Calculated properties

| formula | space group | system | theory | remark | result | experiment |
|---|---|---|---|---|---|---|
| monoclinic CuInTe2 | C2/m | (010) surface plane, 8.3 Å film | PBE | - | mean distance to the nearest neighbour 2.725 Å; distance between the film's outermost nuclei 6.372 Å; shortest distance between two atoms 2.632 Å | - |
| tetragonal Zn4ZrP2As2 | P4/mmm | neutral phosphorus antisite on the zinc site (PZn), 36-atom cell | PBEsol | - | mean outward shift of the defect site's first shell of neighbours 0.022 Å; largest shift of a host atom 1.860 Å | - |
| zinc blende AlP | F-43m | - | HSE06@PBE | - | theoretical band gap 2.30 eV | band gap 2.43 eV |
| monoclinic Al4Ga2As3I3 | Cm | - | rVV10 | - | density 4.021 g/cm³; mean distance to the nearest neighbour 2.559 Å; lattice constant a 16.23 Å; lattice constant b 4.058 Å; lattice constant c 11.17 Å; β of the conventional cell 106.8 ° | - |
| wurtzite GaAs | P63mc | (11-20) surface, 12.2 Å film | LDA | - | ionization potential 5.22 eV | GaAs (F-43m): ionisation energy 5.56 eV |
| trigonal ordered Sn0.5Ge0.5 | P3m1 | (11-20) surface plane, 8.6 Å film, hydrogen-capped | PBEsol | - | theoretical smallest direct gap 0.679 eV | - |
| BeTe | F-43m | (110) surface, 6.0 Å film | PBEsol | - | electron affinity 4.40 eV | - |
| MnP-type PdSi | - | (010) surface plane, 3.5 Å film | rev-vdW-DF2 | - | work function 4.68 eV | - |
| monoclinic Cu2InGaO4 | C2/m | - | r²SCANh | - | theoretical widest gap near the Fermi level 1.620 eV; theoretical gap between filled and empty levels 1.620 eV | - |
| orthorhombic BiSeI | Pnma | - | LDA | - | theoretical smallest direct gap 1.475 eV | BiSeI (Pnma): smallest direct gap 1.39 eV (film, room-temperature photoluminescence peak) |
| CrB-type NbB | - | (001) surface plane, 7.9 Å film | PBEsol | - | theoretical band gap 0.00 eV | bulk NbB (Cmcm): band gap 0 eV (a metal, no gap) |
| tetragonal HfZrGe2O8 | I-4 | neutral zirconium antisite on the germanium site (ZrGe) (site 2 of 2), 24-atom cell, from the pure elements | PBE | doubtful | formation energy -4.93 eV | - |
| tetragonal Zn2C | P4_2/mnm | (001) surface plane, 4.9 Å film | PBEsol | - | density of states within about 0.2 eV of the Fermi level 0.621 states/eV per atom | - |
| BeCl2 | P-3m1 | sheet, 1 layer | r²SCAN+D3(BJ) | - | theoretical band gap 6.57 eV | - |
| monoclinic Ga4SnO8 | C2/m | - | GFN1-xTB (tight binding) | - | bulk modulus 108 GPa | - |
| CsKZnS2O6 | R3m | - | PW91 | - | hole mass (harmonic mean over directions) 5.464 m_e; energy of mixing from Cs2ZnS2O6 and K2ZnS2O6 in the R-3m structure 7.041 meV/atom | - |
| orthorhombic ordered W0.5Mo0.5Si2 | Cmmm | (100) surface plane, 4.6 Å film | PBE | - | density of states within about 0.2 eV of the Fermi level 0.727 states/eV per atom | - |
| NiAs-type ZrTe | P6_3/mmc | (10-10) surface plane, 6.4 Å film | PBEsol | - | surface energy 0.71 J/m2 | - |
| InGaSb2 | Pmn21 | (100) surface, 4.4 Å film | MACE-MPA-0+D3(BJ) (machine-learned potential) | - | surface energy 0.52 J/m2 | - |
| trigonal Zn6SeTe5 | P3m1 | neutral missing tellurium atom (VTe) (site 4 of 5), 36-atom cell, from the pure elements | PBE | doubtful: it includes the strain energy of another functional's geometry | formation energy 2.06 eV | - |
| trigonal ordered In0.5Ga0.5P | P3m1 | (11-20) surface plane, 10.0 Å film | LAK | doubtful: it includes the strain energy of another functional's geometry | surface energy 0.65 J/m2 | - |
| Sc3In2N5 | C2/m | - | PET-MAD-S 1.6 (machine-learned potential) | - | bulk modulus 191 GPa | - |
| MnS2 | Pa-3 | (001) surface, 5.5 Å film | PBE | doubtful | work function 4.64 eV | - |
| tetragonal Sr2ZrTiO6 | I4/m | (100) surface plane, 5.6 Å film | SevenNet-0 (machine-learned potential) | - | surface energy 0.76 J/m2 | - |
| TiNbC2 | P4/mmm | - | PBEsol | - | volume 10.5 Å³/atom | - |
| BiIn2SbTe6 | - | isolated sheet | HSE06 | doubtful | ionization potential 5.45 eV | - |
| ZrSn2Se5S | - | isolated sheet | PBE | - | electron effective mass 0.52 m_e | - |
| B1 ZnO | - | (001) surface plane, 6.4 Å film | PBE+D3(BJ) | - | ionization potential 5.09 eV | ZnO (P63mc): ionisation energy 7.3 eV (n-type, depends on adsorbed gases) |
| monoclinic ordered Hf0.5Zr0.5O2 | Pc | (010) surface plane, 10.1 Å film | PBE+rVV10L | - | electron affinity 3.65 eV | - |
| orthorhombic Y2Sc2InGa2N7 | Imm2 | - | PBEsol | - | theoretical band gap 1.06 eV | - |
| cubic ThPt2 | Fd-3m | lanthanum incorporated on the thorium sublattice (LaTh), 1 in 8 | PET-OMat-S (machine-learned potential) | - | substitution energy -0.32 eV | - |
| hexagonal ThAg2 | P6/mmm | (11-20) surface plane, 9.6 Å film | PBEsol | - | density of states within about 0.2 eV of the Fermi level 1.066 states/eV per atom | - |